Q: What does SevenNet-l3i5 (machine-learned potential) give for La9Pd2Pt4 in P1?
A: The volume per atom is 28 Å³ per atom.

Task: estimate the GGA-PBEsol result for Hf2ZrTiO8 in I-4.
Answer: low-frequency dielectric constant 42

Task: estimate the r²SCAN result for Sc2InAl2N5 in R-3m.
Answer: cell parameter a 3.096 angstrom and length of lattice vector c 37.72 angstrom

Q: What does GGA-PBEsol give for TiNbC2 in P4/mmm?
A: The cell parameter a is 3.101 angstrom, the length of lattice vector c is 4.367 angstrom, the calculated density is 6.517 g/cm3, the mean nearest-neighbour distance is 2.184 angstrom and the mean C–neighbor distance (6 nearest neighbors) is 2.190 angstrom.

Q: What does PBE+D3 give for Bi2InSbTe6 in Pm?
A: The ΔHf is -0.2 eV/atom.

Task: estimate the GGA-PBEsol result for a neutral La monovacancy (VLa) in LaCeO3 in P3m1 (vs. pure elements, 30 atoms/cell).
Answer: energy of formation 3.5 eV

Q: What does GGA-PBEsol give for Li8PNH2 in I-4?
A: The effective mass of electrons is 0.40 m0.

Q: What does GGA-PBEsol give for neutral antisite Pd on the Co sublattice (PdCo) in FeCoPd in Imm2 (27-atom supercell)?
A: The average outward breathing displacement of the defect's nearest neighbours is 0.035 angstrom and the maximum atomic displacement in the host lattice is 0.091 angstrom.

Q: What does LDA (VWN) give for ScTaFe2 in Fm-3m (remark: doubtful)?
A: The near-Fermi-level density of states (DOS, window half-width ≈ 0.2 eV) is 0.319 states/eV per atom and the mean Fermi velocity ⟨vF⟩ is 2.584 10⁵ m/s.

Task: estimate the PET-MAD-S 1.6+D3(BJ) (machine-learned potential) result for Al5PAs3Sb in Imm2.
Answer: bulk modulus 68 GPa

Q: What does SCAN give for the (0001) facet of Te in P3121 (thickness t = 6.0 Å)?
A: The surface energy σ is 0.2 J m⁻².

Q: What does HSE06@PBE give for a 2D form of BN in P-6m2 (2-layer stack)?
A: The calculated bandgap energy is 5.7 eV.
When BN (P-6m2) is measured, the optical gap is 5.83 eV (film, 1 layer, UV-vis absorption).

Q: What does GGA-PBEsol give for the (110) facet of RbKCl2 in P4/mmm (thickness t = 6.3 Å) (remark: doubtful: it includes the strain energy of another functional's geometry)?
A: The surface energy σ is 0.1 J m⁻².

Q: What does GGA-PBEsol give for InGa2Al3P6 in Cm?
A: The hole eff. mass (directional harmonic avg.) is 0.341 m0, the modulus of rigidity (Hill average) is 43.71 GPa, the modulus of elasticity (Hill average) is 111.4 GPa and the highest Γ-point phonon frequency of the simulation cell is 436.0 1/cm.

Q: What does optB88-vdW give for Rb2ZnNiCl6 in P-3m1?
A: The volume per atom is 25 Å³ per atom.

Task: estimate the GGA-PBEsol result for CdZnGeO4 in Pmc21.
Answer: cell parameter a 2.966 angstrom, length of lattice vector b 5.259 angstrom, length of lattice vector c 9.567 angstrom, calculated density 6.999 g/cm3, mean nearest-neighbour distance 1.981 angstrom and mean Zn–neighbor distance (6 nearest neighbors) 2.165 angstrom

Q: What does r2SCAN+rVV10 give for MnPS3 in C2/m (remark: not the ground state)?
A: The ΔHf is -0.7 eV/atom.

Q: What does PBE+D3(BJ) give for the (11-20) facet of CuPt-ordered InGaSb2 in R3m (thickness t = 4.5 Å)?
A: The E_vac − E_CBM is 3.9 eV.

Task: estimate the GGA-PBEsol result for the (10-10) facet of lonsdaleite Ge (H-capped slab of thickness 6.9 Å).
Answer: E_vac − E_CBM 3.5 eV

Task: estimate the r²SCAN result for Sn3Si4Ge in Cm.
Answer: near-Fermi-level density of states (DOS, window half-width ≈ 0.4 eV) 0.137 states/eV per atom and ΔH_mix relative to Sn3Ge5 (Cm) and Sn3Si5 (Cm) 2.814 meV/atom

Q: What does WC give for a neutral native Ag interstitial (Ag_i) in 4H-Ag (vs. pure elements, 36 atoms/cell) (remark: doubtful: it includes the strain energy of another functional's geometry)?
A: The energy of formation is 4.6 eV.

Q: What does rev-vdW-DF2 give for a 2D form of NbW2S4Se2 in Cm (thickness 1 layer)?
A: The near-Fermi-level density of states (DOS, window half-width ≈ 0.2 eV) is 0.406 states/eV per atom.

Q: What does PBE+D3(BJ) give for InGa2Se2S in Cm?
A: The effective mass of electrons is 0.12 m0.

Task: estimate the GGA-PBEsol result for a (10-10) film of Ti (about 13 Å thick, with Ag for the outermost Ti).
Answer: near-Fermi-level density of states (DOS, window half-width ≈ 0.2 eV) 1.069 states/eV per atom, spin polarization P close to the Fermi level 22.58 % and maximum local spin moment 0.646 μB

Task: estimate the MACE-MPA-0 (machine-learned potential) result for the (100) facet of tetragonal HfO2 (thickness t = 5.4 Å).
Answer: surface energy σ 1.6 J m⁻²

Q: What does r2SCAN+rVV10 give for a Bi atom occupying a Ti lattice site (BiTi) in layered LiTiO2 (14.3% Bi doping) (remark: doubtful)?
A: The near-Fermi-level density of states (DOS, window half-width ≈ 0.4 eV) is 0.376 states/eV per atom.

Task: estimate the rVV10 result for 1T-PtSe2 in P-3m1.
Answer: volume per atom 22 Å³ per atom
When PtSe2 (P-3m1) is measured, the volume is 20.18 Å³/atom (diffraction).

Task: estimate the PBE+D3(BJ) result for a neutral Se monovacancy (VSe) (site 2 of 2) in Mo2SSe2Te in P3m1 (24-atom supercell).
Answer: average outward breathing displacement of the defect's nearest neighbours -0.022 angstrom and maximum atomic displacement in the host lattice 0.039 angstrom

Q: What does PBE0@PBE give for Li8BC7 in C2/m (long dopant–dopant distance) (remark: doubtful)?
A: The calculated largest energy gap near the Fermi level is 2.261 eV.

Task: estimate the r2SCAN+D3(BJ) result for a 2D form of 3R-MoS2 (3-layer stack) (remark: doubtful).
Answer: IP 5.4 eV
In experiments on MoS2 (2H monolayer, P63/mmc), the ionisation energy is 6.02 eV (monolayer, UPS).

Q: What does PBE+D3(BJ) give for a 2D form of TbLaTe6 in Amm2 (thickness 1 layer) (remark: not the ground state)?
A: The cleavage energy is 0.5 J m⁻².

Task: estimate the r²SCAN result for TaSiC2 in R3m.
Answer: near-Fermi-level density of states (DOS, window half-width ≈ 0.2 eV) 0.369 states/eV per atom and mean Fermi velocity ⟨vF⟩ 3.712 10⁵ m/s